| Formula | Space group | System | expt. | Functional | Remark | Result |
|---|---|---|---|---|---|---|
| Tl | P63/mmc | - | - | PBE | - | density of states within about 0.2 eV of the Fermi level 0.462 states/eV per atom; mean Fermi velocity 10.53 10⁵ m/s; Drude plasma energy (mean over directions) 7.212 eV; Drude plasma energy (in the basal plane) 6.693 eV; Drude plasma energy (along c) 8.151 eV; resistivity times mean free path, ρλ (mean over directions) 11.62 10⁻¹⁶ Ω m² |
| In1 Ni1 Pd1 Sn1 | P3m1 | same cell size and shape as AgNiPdSn | - | PBE | - | density of states within about 0.2 eV of the Fermi level 0.608 states/eV per atom; mean Fermi velocity 4.722 10⁵ m/s |
| W (tungsten) | Im-3m | - | shear modulus 160.6 GPa (bcc), Young's modulus 415 GPa (bcc), C11 501 GPa (cubic, single crystal, 293 K), C12 198 GPa (bcc, single crystal, 298 K) | WC | - | density of states within about 0.2 eV of the Fermi level 0.464 states/eV per atom; mean Fermi velocity 8.202 10⁵ m/s; shear modulus (Hill average) 155.6 GPa; Young's modulus (Hill average) 401.9 GPa; elastic constant C11 541.5 GPa; elastic constant C12 211.3 GPa |
| L10 AuCu | P4/mmm | - | - | revPBE+D3(BJ) | - | density of states within about 0.2 eV of the Fermi level 0.313 states/eV per atom; mean Fermi velocity 11.23 10⁵ m/s |
| Ba2FeNbO6 (barium iron niobate) | P4/mmm | +3% strain along [100], no Poisson relaxation | - | PBEsol | not the ground state | density of states within about 0.2 eV of the Fermi level 0.264 states/eV per atom; spin polarisation near the Fermi level -42.65 %; largest spin moment on one atom 3.438 μB; energy relative to the unstrained cell 9.492 meV/atom; uniaxial stress, positive in tension 7.839 GPa |
| Hf1 Si4 Ta2 W1 | Pm | - | - | LDA | - | density of states within about 0.2 eV of the Fermi level 0.473 states/eV per atom |
| wüstite (iron(II) oxide) | - | +2% equibiaxial strain in (001) | FeO (Fm-3m): ordered moment 4.03 μB (for Fe, for the composition Fe₀.₉₉O, at 8 K, by neutron diffraction, on a powder) | r2SCAN | - | density of states within about 0.2 eV of the Fermi level 0.562 states/eV per atom; mean Fermi velocity 3.417 10⁵ m/s; spin polarisation near the Fermi level -100 %; largest spin moment on one atom 3.666 μB |
| Ni2Ge (dinickel germanide) | P6_3/mmc | same cell size and shape as Ni2Si | - | PBEsol | - | density of states within about 0.2 eV of the Fermi level 0.547 states/eV per atom; largest spin moment on one atom 0.000 μB |
| C4 Hf1 Mo1 Ti2 | P2/m | - | - | optB86b-vdW | - | density of states within about 0.2 eV of the Fermi level 0.384 states/eV per atom |
| cubic Laves phase NbCr2 | - | -1% equibiaxial strain in (111) | - | LDA (VWN) | - | density of states within about 0.2 eV of the Fermi level 1.123 states/eV per atom |
| Cr1 Mo2 N4 Nb1 | P2/m | -1.5% equibiaxial strain in (100) | - | PBE | - | density of states within about 0.2 eV of the Fermi level 0.530 states/eV per atom; spin polarisation near the Fermi level -1.69 %; largest spin moment on one atom 0.520 μB; energy relative to the unstrained cell 9.367 meV/atom; mean in-plane stress, positive in tension -9.909 GPa |
| C1 Pb1 | P6_3/mmc | - | - | LDA | - | density of states within about 0.2 eV of the Fermi level 0.469 states/eV per atom; mean Fermi velocity 7.094 10⁵ m/s; energy relative to the R-3m structure 918.7 meV/atom |
| full-Heusler LiPd2Ge | - | - | - | AM05 | - | density of states within about 0.2 eV of the Fermi level 0.444 states/eV per atom; mean Fermi velocity 7.184 10⁵ m/s; shear modulus (Hill average) 32.22 GPa; Young's modulus (Hill average) 89.84 GPa; elastic constant C11 150.5 GPa; elastic constant C12 137.0 GPa |
| YPb2Ge2 | P-3m1 | - | - | PBE | - | density of states within about 0.2 eV of the Fermi level 0.349 states/eV per atom; Drude plasma energy (mean over directions) 4.007 eV; Drude plasma energy (in the basal plane) 3.975 eV; Drude plasma energy (along c) 4.072 eV; resistivity times mean free path, ρλ (mean over directions) 22.12 10⁻¹⁶ Ω m²; resistivity times mean free path, ρλ (in the basal plane) 22.31 10⁻¹⁶ Ω m² |
| PtPdSi2 | Pmc21 | +3.6% biaxial strain in the (010) plane, other dimensions held | - | r2SCAN | - | density of states within about 0.2 eV of the Fermi level 0.250 states/eV per atom; energy relative to the unstrained cell 41.46 meV/atom; mean in-plane stress, positive in tension 11.12 GPa |
| B1 C1 Si1 | P-6m2 | - | - | LDA | - | density of states within about 0.2 eV of the Fermi level 0.211 states/eV per atom; mean Fermi velocity 12.54 10⁵ m/s |
| Hf2 Nb1 O6 | P-3m1 | ε_[1-100] = +1.5%, uniaxial | - | RPBE | - | density of states within about 0.2 eV of the Fermi level 0.688 states/eV per atom |
| C1 Nb1 V1 | P3m1 | +4.5% equibiaxial strain in (11-20) | - | vdW-DF-cx | - | density of states within about 0.2 eV of the Fermi level 0.513 states/eV per atom; energy relative to the unstrained cell 66.53 meV/atom; mean in-plane stress, positive in tension 18.01 GPa |
| face-centered cubic aluminum | - | - | - | r2SCAN | - | density of states within about 0.2 eV of the Fermi level 0.372 states/eV per atom; mean Fermi velocity 15.50 10⁵ m/s |
| Ni3 Sb2 Sn2 | Cm | -2% equibiaxial strain in (001) | - | PBE | - | density of states within about 0.2 eV of the Fermi level 0.388 states/eV per atom |
| Co3PtSi4 | R3 | +2% uniaxial strain along [0001] | - | PBEsol | - | density of states within about 0.2 eV of the Fermi level 0.443 states/eV per atom |
| Cu3 Mg1 O4 | P-43m | - | - | PBE | - | density of states within about 0.2 eV of the Fermi level 0.800 states/eV per atom; largest spin moment on one atom 0.552 μB |
| Cl1 N1 Pb1 Sn1 | R3m | - | - | PBE+D3 | - | density of states within about 0.2 eV of the Fermi level 0.198 states/eV per atom |
| Co2 Ta1 Ti1 | P4/mmm | - | - | PBEsol | - | density of states within about 0.2 eV of the Fermi level 0.864 states/eV per atom; mean Fermi velocity 2.705 10⁵ m/s |